CV2 (#164), -2.4% uniaxial strain along [0001]; HISS; volume 10 Å³/atom [measured: unstrained CV2 (Pbcn): volume = 10.99 Å³/atom (diffraction)]
BaAu2Ge (#194); r2SCAN; volume 26 Å³/atom
Nb4W2CoCu (#166); HSE06; volume 16 Å³/atom
AlP5N5As (P-6m2); rev-vdW-DF2; volume 13 Å³/atom
K2Ag (P6/mmm); MACE-MPA-0 (machine-learned potential); volume 41 Å³/atom
PNO2F6 (#12), at 1 GPa; LDA; volume 10 Å³/atom
Heusler MnCo2Ge, -1% biaxial strain in the (111) plane; HSE06; volume 12 Å³/atom
ordered In0.5Ga0.25Al0.25P (#160), -1.6% biaxial strain in the (0001) plane; PBEsol; volume 22 Å³/atom
Pd3Sn (Fm-3m); PET-OMat-S (machine-learned potential); volume 17 Å³/atom [measured: Pd3Sn (Pm-3m): volume = 15.71 Å³/atom (diffraction)]
Pb2Sc2O5 (#123); PBEsol; volume 14 Å³/atom
CaLaIr4As4 (#123), +3% biaxial strain in the (001) plane; PET-MAD-S 1.6 (machine-learned potential); volume 19 Å³/atom
Cu2InBSe4 (#40); r2SCAN; volume 21 Å³/atom
Ti2NiSi2 (#127); optB88-vdW; volume 14 Å³/atom
AgSeO2F (#11); HSE06; volume 17 Å³/atom
ordered Hg0.2Mg0.4Zn0.4Se0.2Te0.8 (#8); PBEsol; volume 30 Å³/atom
Cu4Ag3Sn3 (#156); PBEsol; volume 18 Å³/atom